DFT results

Within DFT (r2SCAN), Ba3FeSn2O9 (P-3m1, trigonal) (+1.6% uniaxial deformation along [11-20]) is found to have a near-Fermi-level density of states (DOS, window half-width ≈ 0.4 eV) of 0.116 states/eV per atom, a spin polarisation of the electronic states near the Fermi level of 75.62 %, a maximum site-projected spin moment of 3.519 Bohr magnetons, a ΔE vs. the undeformed cell of 2.133 meV per atom and an axial stress under uniaxial loading (tensile positive) of 3.390 GPa.
Within DFT (r2SCAN), PbZrN2 (R-3m, rhombohedral) is found to have a D_calc of 9.133 g/cm^3, an average nearest-neighbor distance ⟨dNN⟩ of 2.367 Å, an a-axis lattice constant of 3.362 Å, a c-axis length of 18.19 Å and a mean bond length between the Pb site and its 6 nearest neighbours of 2.708 Å.
NbRuCoAl (F-43m, cubic) was studied in MS-PBEl, where its near-Fermi-level density of states (DOS, window half-width ≈ 0.2 eV) equals 0.364 states/eV per atom, its mean magnitude of the group velocity on the Fermi surface equals 3.635 10⁵ m/s, its spin polarisation of the electronic states near the Fermi level equals 97.73 % and its maximum site-projected spin moment equals 1.183 Bohr magnetons.
Within mBEEF, KVN2 (Fd-3m) is found to have a V/N of 17.3 A^3/atom.
Within DFT-PBEsol, Ag4Cl2IBr (I-4, tetragonal) is found to have a directional harmonic mean hole mass ⟨1/mh*⟩⁻¹ of 0.551 mₑ.
Within hybrid DFT (HSE06), PdIn2Br4Cl2 (I4/mmm, tetragonal) (-0.5% uniaxial deformation along [001]) is found to have a V/N of 29.8 A^3/atom.
Within DFT (r2SCAN), Zn4SSeTe2 (C2/m, monoclinic) is found to have a mean bond length between the Zn site and its 6 nearest neighbours of 2.742 Å.
Within vdW-DF2, Rh2Co (C2/m, monoclinic) (+1.5% uniaxial deformation along [010]) is found to have a near-Fermi-level density of states (DOS, window half-width ≈ 0.2 eV) of 1.544 states/eV per atom, a spin polarisation of the electronic states near the Fermi level of 12.17 % and a maximum site-projected spin moment of 1.550 Bohr magnetons.
Within hybrid DFT (HSE06), MgMnIrPt (F-43m, cubic) (remark: not the ground state) is found to have a net magnetization of 1.18 μB/atom.
HfZrVS6 (P3m1, trigonal) was studied in DFT-PBEsol, where its maximum site-projected spin moment equals 1.404 Bohr magnetons.
Within PET-MAD-S 1.6 (machine-learned potential), Ag3GeS4 (Pmn2_1, orthorhombic) is found to have a bulk modulus B of 49 GPa.
Within DFT (r2SCAN), Fe6GaGe (P-6m2) (-3% biaxial strain in the (0001) plane, other dimensions held) is found to have a power reflection coefficient at 589 nm of 59.37 %, a n at 589 nm of 3.222, an extinction coefficient k at 589 nm of 3.728, a n at 193 nm of 1.844 and an extinction coefficient k at 193 nm of 1.686.
Pt7Pb (Fm-3m, cubic) (ε_biax = +2% in the (110) plane) was studied in MS-B86bl (remark: doubtful: the average over energy may be far from the value at the Fermi level itself, and can even change the other way), where its near-Fermi-level density of states (DOS, window half-width ≈ 0.2 eV) equals 1.146 states/eV per atom.
Within DFT-PBEsol, CrSeO6 (P4/mmm) is found to have a V/N of 11.7 A^3/atom.
Within PET-OMAD-S (machine-learned potential), Pd5Pt4 (C2/m) is found to have a Voigt–Reuss–Hill shear modulus of 48.62 GPa, a Hill-averaged Young's modulus of 136.5 GPa, a polycrystalline Poisson's ratio ν (Hill average) of 0.403, a longitudinal acoustic velocity (polycrystalline average) of 4.265 km/s, a speed of sound (shear waves, polycrystal) of 1.717 km/s and a Debye temperature from elastic wave velocities of 236.4 K.
Within DFT-PBEsol, Ti2Ta2CoAl7 (Imm2, orthorhombic) (ε_biax = -1% in the (001) plane) is found to have a near-Fermi-level density of states (DOS, window half-width ≈ 0.4 eV) of 0.589 states/eV per atom, a spin polarisation of the electronic states near the Fermi level of -1.89 %, a maximum site-projected spin moment of 0.432 Bohr magnetons, a ΔE vs. the undeformed cell of 2.424 meV per atom and a direction-averaged in-plane stress σip (positive for tension) of -2.547 GPa.
Measurements on Sr2YTaO6 (P21/c) at ambient pressure find a band gap of 4.7 eV (powder, diffuse reflectance). Sr2YTaO6 (P2_1/c, monoclinic) (at a pressure of 12 GPa) was studied in MS-PBEl, where its theoretical VBM–CBM gap equals 4.31 eV.
Within DFT (r2SCAN), TaAlF5 (Immm, orthorhombic) (remark: doubtful: a missing or small moment may come from starting with too little spin, or none) is found to have an E_form of -2.68 eV atom⁻¹.
NiFe3O6 (Cmmm, orthorhombic) (-4.5% uniaxial deformation along [001], cell otherwise fixed) was studied in DFT-PBEsol (remark: doubtful), where its ΔE vs. the undeformed cell equals 20.66 meV per atom and its axial stress under uniaxial loading (tensile positive) equals -16.10 GPa.
Cd7MgS6Se2 (P3m1, trigonal) was studied in SevenNet-0 (machine-learned potential), where its E_form equals -0.72 eV atom⁻¹.
Within DFT (r2SCAN), Cs3RbNa2BiAs (P3m1, trigonal) (remark: doubtful) is found to have a directional harmonic mean hole mass ⟨1/mh*⟩⁻¹ of 0.750 mₑ.
Within LAK, TiGeO4 (Cm) is found to have an E_form of -2.59 eV atom⁻¹.
Na2BrI (R-3m, rhombohedral) was studied in hybrid DFT (HSE06), where its E_form equals -1.60 eV atom⁻¹.
C13H9BrN2O2Te (P2_1/c, monoclinic) was studied in rVV10, where its E_form equals -0.10 eV atom⁻¹.